Calculated properties

Within PBEsol, LaBiAl2O6 in P42/mcm is found to have an E_form of -2.77 eV/atom.

Within PBEsol, MnFe₅Ni₆ in P4/mmm (-1% biaxial strain in the (001) plane) is found to have a lattice parameter a of 2.435 Å, a unit cell dimension c of 21.46 Å, a density ρ of 8.961 g cm⁻³, an average distance from each atom to its closest neighbor of 2.435 Å, a minimum distance from Mn to its nearest neighbors of 2.435 Å and a longest Mn–neighbour distance in the first coordination sphere of 2.466 Å.

Within r2SCAN, ReFeAs in P6̄2m is found to have a N(E) within ~0.2 eV of EF of 0.559 states/eV per atom, a spin polarisation of the electronic states near the Fermi level of 8.46 % and a largest local magnetic moment (spin contribution) of 1.525 μ_B.

ordered Ti₀.₇₅Zr₀.₂₅Si in Pmmm (+0.8% biaxial strain in the (010) plane) was studied in PBEsol, where its atomic volume equals 15.1 A^3/atom.

α-silver antimony disulfide in C2/c was studied in r2SCAN, where its atomic volume equals 24.2 A^3/atom. Experiment gives AgSbS2 (C2/c) a volume of 23.17 Å³/atom (diffraction).

Within PBEsol, TiSiO4 in Cmmm (at 5 GPa) is found to have an atomic volume of 8.9 A^3/atom.

InGa₄AlSb₆ in Cm (+3% biaxial strain in the (001) plane, other dimensions held) was studied in r2SCAN, where its average distance from each atom to its closest neighbor equals 2.716 Å, its minimum distance from Sb to its nearest neighbors equals 2.686 Å and its longest Sb–neighbour distance in the first coordination sphere equals 2.879 Å.

V4S7Se in R3m (on the lattice of Hf4S7Se) was studied in PBE, where its calculated band gap equals 0.00 eV.

PtCuAl₂ in P2/m was studied in PBEsol (remark: without LO-TO splitting), where its maximum zone-center phonon frequency (no LO-TO splitting) equals 365 cm⁻¹.

Ti₄AlGeC₂ in P6̄m2 was studied in SCAN (remark: doubtful: it includes the strain energy of another functional's geometry), where its E_form equals -0.87 eV/atom.

V₃PdCd₈ in P4/mmm was studied in MACE-MPA-0 (machine-learned potential) (remark: not the ground state), where its Hill shear modulus equals 25.40 GPa, its VRH Young's modulus equals 67.95 GPa, its second-order elastic constant C11 equals 88.49 GPa, its second-order elastic constant C12 equals 60.75 GPa, its second-order elastic constant C13 equals 60.74 GPa and its second-order elastic constant C33 equals 86.97 GPa.

Within PBEsol, Y₂ZrO₅ in Pnma is found to have a longest O–neighbour distance in the first coordination sphere of 2.358 Å.

Within PBE, InAl₅N₆ in R3 is found to have an electron effective mass m* of 0.27 m_e.

Within LDA, Sc₂In₃GaN₆ in Cm (-2.4% biaxial strain in the (001) plane) is found to have an electron effective mass m* of 0.26 m_e.

InBP₂ in P4̄m2 (+3% biaxial strain in the (001) plane) was studied in LAK, where its strain energy equals 16.42 meV/atom and its average in-plane stress (tensile positive) equals 4.715 GPa.

Within r2SCAN, HfWN₂ in P6̄m2 (-1.5% uniaxial strain along [1-100]) is found to have a lattice parameter a of 3.119 Å, a unit cell dimension c of 10.30 Å, a density ρ of 14.78 g cm⁻³, an average distance from each atom to its closest neighbor of 2.187 Å, a minimum distance from W to its nearest neighbors of 2.159 Å and a longest W–neighbour distance in the first coordination sphere of 2.254 Å.

Ni3Cu3Al2 in P-4m2 (-1.5% biaxial strain in the (110) plane) was studied in PBEsol, where its N(E) within ~0.2 eV of EF equals 0.346 states/eV per atom, its strain energy equals 5.256 meV/atom and its average in-plane stress (tensile positive) equals -4.876 GPa.

Within HSE06@PBE, a 2D sheet of tin(II) oxide (+1% uniaxial strain in its plane, at right angles to a shortest lattice vector) is found to have an EA of 2.72 eV.

Within PET-OMat-S (machine-learned potential), NbPt2Te6 in C2/m is found to have an atomic volume of 27.4 A^3/atom.

Within PET-OMat-S (machine-learned potential), Pt2Al3 in P63/mmc is found to have an atomic volume of 17.4 A^3/atom.

Within PBE0, ordered AlP₀.₅Sb₀.₅ in P4̄m2 is found to have a calculated band gap of 1.95 eV.

Within r2SCAN, FeSi-type ruthenium monosilicide (remark: doubtful: the gap is so narrow that the bands may be inverted) is found to have a directionally averaged hole effective mass (harmonic mean) of 1.263 m_e.

Within PBEsol, ordered AlP₀.₅As₀.₅ in Cm (at 1.5 GPa) is found to have a longest As–neighbour distance in the first coordination sphere of 2.444 Å and a ΔV/V of -1.801 %.

Within r2SCAN, Hf₂Ti₆CN₃ in C2/m (-3% uniaxial strain along [100]) is found to have a lattice parameter a of 9.834 Å, a cell length b of 6.246 Å, a unit cell dimension c of 5.145 Å, a density ρ of 7.343 g cm⁻³, an average distance from each atom to its closest neighbor of 2.106 Å and a minimum distance from Ti to its nearest neighbors of 2.085 Å.

ReMoO₆ in P4/mmm (+1% biaxial strain in the (001) plane) was studied in PET-MAD-S 1.6 (machine-learned potential), where its strain energy equals 5.083 meV/atom and its average in-plane stress (tensile positive) equals 5.935 GPa.

Within PBE, RbNaSe in Cmcm is found to have a density ρ of 2.928 g cm⁻³, an average distance from each atom to its closest neighbor of 2.983 Å, a lattice parameter a of 6.728 Å, a cell length b of 8.642 Å, a unit cell dimension c of 7.313 Å and an avg. NN distance at the Na site (2 neighbors) of 2.787 Å.

CdSnO₂ in P4mm (on the lattice of MgSnO2) was studied in PBEsol+D3(BJ), where its calculated band gap equals 0.42 eV.

Within r2SCAN, β-HGaO₂ (+2% biaxial strain in the (001) plane, other dimensions held) is found to have an average distance from each atom to its closest neighbor of 1.403 Å, a minimum distance from Ga to its nearest neighbors of 1.944 Å and a longest Ga–neighbour distance in the first coordination sphere of 2.165 Å.

cubic perovskite barium metatitanate was studied in PBEsol (remark: doubtful), where its directionally averaged hole effective mass (harmonic mean) equals 1.129 m_e.

Ga₂NP in P4̄m2 was studied in PET-OMAD-S (machine-learned potential), where its atomic volume equals 15.4 A^3/atom.

Within RPBE, TaIr₂Ag in Fm3̄m is found to have a Fermi velocity averaged over the Fermi surface of 4.152 10⁵ m/s.

Within CHGNet 0.3.0+D3(BJ) (machine-learned potential), Ba₃Cd₂As₄ in C2/m (+1% biaxial strain in the (100) plane) is found to have an atomic volume of 29.4 A^3/atom. In experiments on unstrained Ba3Cd2As4 (C2/m), the volume is 29.56 Å³/atom (296 K, diffraction).